When P8Se3S [Cm] is calculated with r²SCAN+rVV10, the cell volume per atom is 20.9 Å³/atom.
When Hf2AlC [R-3m] is calculated with OFR2, the cell volume per atom is 16.3 Å³/atom.
When AgSnSb [F-43m] is calculated with DFT (PBEsol), the cell volume per atom is 25.4 Å³/atom.
When ZnBiAsSe [R3m] is calculated with DFT (PBEsol), the cell volume per atom is 28.7 Å³/atom.
We ran DFT-LDA on Mg3Hg2ZnSe6 [P3m1] and found that its cell volume per atom is 26.3 Å³/atom.
When Y2ScInN4 [Pmmm] is calculated with r2SCAN meta-GGA, the cell volume per atom is 13.5 Å³/atom.
When TaO [R-3m] is calculated with HSE06 hybrid DFT, the cell volume per atom is 10.9 Å³/atom. When TaO (Fm-3m) is measured, the volume is 10.50 Å³/atom (diffraction).
When ScTaN2 [P63/mmc] is calculated with HSE06 hybrid DFT, the cell volume per atom is 10.6 Å³/atom.
We ran PET-OMAD-S (machine-learned potential) on In2Al3AsBi4 [R3m] and found that its cell volume per atom is 32.3 Å³/atom.
When RhPd5 [P4/mmm] is calculated with HSE06 hybrid DFT, the cell volume per atom is 14.7 Å³/atom.
We ran r2SCAN meta-GGA on MgZn2O3 [I4/mmm] and found that its cell volume per atom is 9.6 Å³/atom.
When Ca2Mg3InZn4 [C222] is calculated with r2SCAN meta-GGA, the cell volume per atom is 22.2 Å³/atom.
When Hf4CO3 [P4/mmm] is calculated with LAK, the cell volume per atom is 12.1 Å³/atom.
We ran DFT (PBEsol) on Al4BP5 [R3m] and found that its cell volume per atom is 18.7 Å³/atom.
We ran B3LYP on FrFeF6 [R-3m] and found that its cell volume per atom is 19.7 Å³/atom.
When Sn2Si3Ge5 [R3m] is calculated with r2SCAN meta-GGA, the cell volume per atom is 24.2 Å³/atom.
When CsMgAgTe2 [Cmme] is calculated with r²SCAN+D3(BJ), the cell volume per atom is 35.4 Å³/atom.
When ScIn2N3 [P-3m1] (-2.25% biaxial strain parallel to (0001)) is calculated with SevenNet-0 (machine-learned potential), the cell volume per atom is 12.2 Å³/atom.
We ran DFT (PBEsol) on Sr2Cu2SiGe [P-6m2] and found that its cell volume per atom is 22.4 Å³/atom.
When Ca2CdCuGa6 [C222] is calculated with HSE06 hybrid DFT, the cell volume per atom is 19.9 Å³/atom.
We ran optB88-vdW on iridium monoboride [P4/nmm] and found that its cell volume per atom is 10.9 Å³/atom.
When β-molybdenum digermanide [I4/mmm] (-1.6% uniaxial strain parallel to [001]) is calculated with HSE06 hybrid DFT, the cell volume per atom is 14.7 Å³/atom. In the lab, unstrained MoGe2 (Pnma) shows a volume of 15.65 Å³/atom (diffraction).
We ran r2SCAN meta-GGA on Rb2AgAlCl6 [Fm-3m] and found that its cell volume per atom is 25.7 Å³/atom.
We ran rVV10 on ZrPtS3Te [P3m1] (+0.5% biaxial strain parallel to (0001)) and found that its cell volume per atom is 23.6 Å³/atom.
We ran DFT (PBEsol) on Cd4MnSe2Te3 [Imm2] (remark: not the ground state) and found that its cell volume per atom is 30.8 Å³/atom.
When MgC2 [C2/m] is calculated with DFT-LDA, the cell volume per atom is 11.6 Å³/atom.
We ran r2SCAN meta-GGA on Ta3V2N5 [P-6m2] and found that its cell volume per atom is 9.9 Å³/atom.
When PtRu [R-3m] is calculated with PET-OMat-S (machine-learned potential), the cell volume per atom is 14.6 Å³/atom.
We ran DFT (PBEsol) on Hf6PtAl2 [P-62m] (-1% biaxial strain in the (11-20) plane) and found that its cell volume per atom is 19.5 Å³/atom.
We ran r²SCAN+D3(BJ) on K2NiF4-type dicalcium silicate and found that its cell volume per atom is 10.4 Å³/atom. Experimentally, Ca2SiO4 (P21/c) has a volume of 14.02 Å³/atom (298 K, diffraction).
When K4GaI5 [I4] is calculated with MACE-MPA-0 (machine-learned potential), the cell volume per atom is 44.9 Å³/atom.
We ran PET-OMat-S+D3(BJ) (machine-learned potential) on MgVPO2F8 [Cm] and found that its cell volume per atom is 14.0 Å³/atom.